Compound  Space group  Case  Theory  Remark  Result  experiment
PtSrSO6  P312  -  HSE06 hybrid DFT  -  calculated band gap 4.02 eV  -
Au2BrI  P-421m  under uniaxial strain of -1% in the [110] direction  HSE06+D3(BJ)  without LO-TO splitting  top optical phonon 239 cm⁻¹  -
Mg3Se2Te  Imm2  -  PET-MAD-S 1.6 (machine-learned potential)  -  energy of formation -1.33 eV per atom  -
Pd2Te2IBr3  Pm  -  rVV10  -  energy of formation -0.54 eV per atom  -
Al3InSb2P2  P3m1  -  HSE06 hybrid DFT  -  calculated smallest direct gap 0.822 eV  -
Tl2CsI3  P-3m1  with the lattice vectors of CsK2I3  r2SCAN meta-GGA  -  lowest optical phonon at the zone centre (negative if imaginary) 26.45 cm⁻¹  -
Lu2NS  R3m  with the lattice vectors of Sc2NS  DFT (PBEsol)  -  density of states within about 0.2 eV of the Fermi level 0.346 states/eV per atom; mean Fermi velocity 4.661 10⁵ m/s; Drude plasma energy (mean over directions) 3.996 eV; Drude plasma energy (in the basal plane) 4.675 eV; Drude plasma energy (along c) 2.047 eV; resistivity times mean free path, ρλ (mean over directions) 15.92 10⁻¹⁶ Ω m²  -
HgBaSe2  Amm2  -  EV93  -  mean electronic relative permittivity 6.665; long-wavelength refractive index (mean over directions) 2.582  -
PtCa2YBa  P4/mmm  -  DFT (PBEsol)  doubtful  density of states within about 0.2 eV of the Fermi level 0.885 states/eV per atom  -
LiYCaS3  C2/m  -  DD-r2SCANH+SOC  -  calculated smallest direct gap 3.277 eV  -
TaSnTiSe6  P3m1  (10-10)-plane biaxial strain: +1%  r2SCAN+D3(BJ)  -  lattice constant c 18.69 Å; density 6.370 g/cm³; mean distance to the nearest neighbour 2.612 Å; shortest distance from Ta to its first shell of neighbours 2.616 Å; longest distance from Ta to its first shell of neighbours 2.625 Å; strain normal to the (10-10) plane -0.335 %  -
Ni2Sc4In3Mg  Amm2  -  r2SCAN+rVV10  -  density of states within about 0.4 eV of the Fermi level 0.642 states/eV per atom; energy of mixing from Mg2Sc2Ni and In2Sc2Ni in the I4/mmm structure -49.50 meV/atom  -
AlTi  Fd-3m  -  AM05  -  volume 16.0 Å³ per atom  -
Pt3CoSi8  Cmmm  -  PET-OMat-S (machine-learned potential)  without LO-TO splitting  top optical phonon 392 cm⁻¹  -
ilmenite-type MgGeO3  R-3  -  rigid-ion Morse (force field)  -  volume 9.9 Å³ per atom  volume 9.67 Å³/atom (diffraction)
AlIn2Cu3O6  C2/m  -  DFT (PBEsol)  -  volume 12.3 Å³ per atom  -